First-principles data

DFT (PBE) run on ordered Mg₀.₅Cd₀.₅Se(11-20) surface in P3m1, No. 156, slab thickness = 8.6 Å finished: electron affinity χ = 4.0 eV
HSE06 hybrid DFT run on InGaSe2 in R3m, sheet, 1 layer finished: calculated direct band gap = 2.572 eV
DFT (PBE) run on Ag₃Au₃Sn₂ in P-6m2, No. 187, neutral tin monovacancy (site 2 of 2), pure-element reservoirs, 24-atom supercell (remark: doubtful: it includes the strain energy of another functional's geometry) finished: defect formation enthalpy ΔHf = 0.1 eV
DFT (PBEsol) run on O₄SiTi(100) surface in Cmmm, No. 65, slab thickness = 9.4 Å (remark: doubtful: it includes the strain energy of another functional's geometry) finished: E_surf = 0.9 J m-2
DFT (PBEsol) run on CN₂Ti₃ in I4/mmm, No. 139 finished: cell length a = 2.991 angstrom, unit-cell edge length c = 12.74 angstrom
LAK run on tetragonal AgInSe₂(110) surface, slab thickness = 6.6 Å (remark: doubtful: it includes the strain energy of another functional's geometry) finished: E_surf = 0.4 J m-2
DFT (PBE) run on high-temperature tetragonal NbO₅P finished: G_VRH = 49.16 GPa, Young's modulus (Voigt–Reuss–Hill average) = 122.0 GPa, C11 = 276.2 GPa, C12 = 60.07 GPa, C13 = 40.70 GPa, C33 = 60.18 GPa
DFT (PBE) run on tetragonal TlInSe2 in I4/mcm, (101) surface, 10.4 Å film (remark: doubtful: it includes the strain energy of another functional's geometry) finished: E_surf = 0.4 J m-2
PET-OMAD-S (machine-learned potential) run on B₂Te₅(100) surface in I4/m, No. 87, slab thickness = 8.0 Å finished: E_surf = 0.2 J m-2
DFT (PBEsol) run on MnNaP in P4/nmm, No. 129, neutral oxygen in an interstitial position, 24-site supercell finished: maximum atomic displacement in the host lattice = 0.071 angstrom
DFT (PBEsol) run on AsIn₃P₂ in P3m1, No. 156, indium-site zinc (next to 1 As and 3 P), Zn doping level: 8.33% finished: cell length a = 4.155 angstrom, unit-cell edge length c = 10.27 angstrom, average bond length at the dopant site (4 nearest neighbors) = 2.409 angstrom, ΔV_atom/V_atom = -2.243 %
optB88-vdW run on InSbTe₃ in R3m, No. 160, two-dimensional crystal, layer number N = 1 (remark: doubtful: it includes the strain energy of another functional's geometry) finished: ΔEf = -0.1 eV per atom
DFT (PBE) run on Cs2ZrPAs in Immm, (100) surface, 5.2 Å film finished: E_surf = 0.2 J m-2
MACE-MPA-0 (machine-learned potential) run on Co₂FeNi in P4/mmm, No. 123 finished: B0 = 175 GPa
HSE06@PBE run on A-type O₃Y₂(11-20) surface, slab thickness = 3.7 Å finished: calculated direct band gap = 4.533 eV [measured: bulk O3Y2 (Ia-3): band gap 5.6 eV (approximate value)]
DFT (PBEsol) run on FeNbO₄(010) surface in Cmmm, No. 65, slab thickness = 10.1 Å (remark: not the ground state) finished: work function = 6.2 eV
DFT (PBE) run on fcc Pd(111) surface, slab thickness = 17.9 Å (remark: doubtful: it includes the strain energy of another functional's geometry) finished: E_surf = 1.5 J m-2 [measured: Pd (fcc, Fm-3m): mean surface energy 2.1 J/m²]
PBE+D3 run on Sn2GeSiC2N8 in Pm (remark: doubtful: it includes the strain energy of another functional's geometry) finished: ΔEf = 0.4 eV per atom
DFT-LDA run on 2H AlCu₃ martensite(001) surface, slab thickness = 4.6 Å finished: work function = 5.0 eV
PBE0@PBE run on ordered Ga₀.₂₅Al₀.₇₅N(100) surface in Pmn2₁, No. 31, slab thickness = 4.7 Å finished: calculated band gap = 3.8 eV [measured: Ga0.25Al0.75N (alloy, wurtzite, P63mc): band gap 5.25 eV (film, 300 K, deep-UV photoluminescence)]
DFT (PBE) run on ordered Hf₀.₅Ti₀.₅S₂ in Pc, No. 7 finished: mh* (harmonic average over directions) = 0.440 m_0, G_VRH = 40.87 GPa, Young's modulus (Voigt–Reuss–Hill average) = 106.5 GPa, Hill-averaged Poisson ratio = 0.303, polycrystalline longitudinal sound velocity = 5.262 km/s
DFT (PBEsol) run on ThGeO4 in I41/a, (001) surface, 5.7 Å film finished: electron affinity χ = 2.9 eV
DFT (PBEsol) run on CNTi₂(010) surface in Pmmn, No. 59, slab thickness = 4.2 Å finished: work function = 3.2 eV
PET-OMat-S (machine-learned potential) run on ordered Hf₀.₇₅Zr₀.₂₅N in Pm-3m, No. 221 finished: G_VRH = 133.8 GPa, Young's modulus (Voigt–Reuss–Hill average) = 340.9 GPa, highest Gamma-point phonon wavenumber of the calculated cell = 497.1 cm-1, ΔH_mix relative to HfN (Fm-3m) and ZrN (Fm-3m) = 1.205 meV atom⁻¹, Hill-averaged Poisson ratio = 0.274, polycrystalline longitudinal sound velocity = 5.976 km/s